DFT results

chalcopyrite copper indium ditelluride was studied in r2SCAN+D4, where its mean atomic volume equals 29.9 Å³/atom. Measurements on it find a volume of 29.33 Å³/atom (diffraction).

triclinic TlInP2Se6 (space group P-1) was studied in MS2, where its mean atomic volume equals 28.2 Å³/atom. In experiments on TlInP2Se6 (P-1), the volume is 26.06 Å³/atom (175 K, diffraction).

L21 Mn2VGa was studied in rev-vdW-DF2, where its mean atomic volume equals 12.0 Å³/atom. Experimentally, it has a volume of 14.15 Å³/atom (diffraction).

Within optB88-vdW, alpha-iron tetraphosphide is found to have a ΔE_f of -0.39 eV atom⁻¹.

Within r2SCAN with independent particles and G0W0's gap, ferroelectric LiNbO3 (space group R3c) (on the r2SCAN structure) is found to have an optical dielectric constant of 4.56. Measurements on LiNbO3 (R3c) find an electronic permittivity of 4.5 (single crystal, at 1060 nm, square of refractive index at 1.06 um).

half-Heusler niobium iron antimonide was studied in vdW-DF2, where its a-axis lattice constant equals 6.105 angstrom. Experiment gives it a = 5.949 Å (polycrystal, 95.1% dense, X-ray diffraction).

Within LAK, orthorhombic caesium lead bromide (remark: it relaxed far from the starting structure) is found to have a mean atomic volume of 41.3 Å³/atom. In the lab, CsPbBr3 (Pnma) shows a volume of 39.66 Å³/atom (293 K, diffraction).

Within r2SCAN-L, Na2Te (space group Fm-3m) is found to have a ΔE_f of -1.09 eV atom⁻¹. When it is measured, the formation enthalpy is -349.4 kJ/mol (298 K).

Within DFT-PBEsol, FeB-type YNi is found to have a ΔE_f of -0.43 eV atom⁻¹.

zinc-blende aluminum monophosphide was studied in OFR2, where its bulk modulus B equals 87 GPa. As measured, it has a bulk modulus of 95 GPa.

Within LAK, olivine-type Tm2ZnS4 is found to have a mean atomic volume of 23.6 Å³/atom. As measured, it has a volume of 23.21 Å³/atom (diffraction).

Within rev-vdW-DF2, monoclinic dimercury sulfate (space group P2/c) is found to have a mean atomic volume of 17.2 Å³/atom. Experimentally, it has a volume of 16.61 Å³/atom (diffraction).

Within DFT (r2SCAN), EuMnO3 (space group Pnma) is found to have a spin moment per Eu atom of 6.27 Bohr magnetons and a spin moment per Mn atom of 3.04 Bohr magnetons.

CoF2 (space group P42/mnm) was studied in AM05, where its mean atomic volume equals 11.4 Å³/atom. Experiment gives it a volume of 11.69 Å³/atom (diffraction).

Within r2SCAN+D4, Re3B (space group Cmcm) is found to have a ΔE_f of -0.24 eV atom⁻¹.

full-Heusler Co2FeSi was studied in AM05, where its magnetic moment equals 1.30 Bohr magnetons per atom. As measured, it has a saturation moment per atom of 1.5 μB (L2_1, ordered bulk samples).

Within r2SCAN+D3, monoclinic europium orthophosphate (space group P21/c) is found to have a ΔE_f of -3.02 eV atom⁻¹. Experiment gives it a formation enthalpy of -1870 kJ/mol (powder, 298 K, oxide melt solution calorimetry).

LiCuVO4 (space group Imma) was studied in r2SCAN+rVV10, where its calculated minimum direct band gap equals 1.02 eV. Measurements on LiCuVO4 (Imma) find an optical gap of 2.15 eV (single crystal, along b, ellipsometry on cooling).

Within r2SCAN+rVV10, corrected for spin-orbit coupling, orthorhombic TlHgCl3 (space group Pnma) is found to have a calculated bandgap of 2.73 eV. In the lab, it shows a band gap of 2.74 eV (single crystal, 292 K, optical absorption edge).

orthorhombic dipotassium peroxide (space group Cmce) was studied in DFT (r2SCAN), where its mean atomic volume equals 18.8 Å³/atom. In the lab, it shows a volume of 19.10 Å³/atom (diffraction).

zircon gadolinium orthovanadate was studied in LAK, where its a-axis lattice constant equals 7.255 angstrom and its c-axis length equals 6.406 angstrom. Experiment gives it a = 7.211, c = 6.35 Å (zircon type, X-ray diffraction).

Within DFT-PBEsol, tetragonal tungsten silicide is found to have a mean atomic volume of 13.4 Å³/atom. Experiment gives WSi2 (I4/mmm) a volume of 13.48 Å³/atom (diffraction).

orthorhombic zinc monoantimonide (space group Pbca) was studied in revPBE+D3, where its elastic constant C33 equals 101 GPa, its elastic constant C44 equals 17.3 GPa and its elastic constant C66 equals 34.2 GPa.

tetragonal LuAg2 (space group I4/mmm) was studied in AM05, where its ΔE_f equals -0.33 eV atom⁻¹.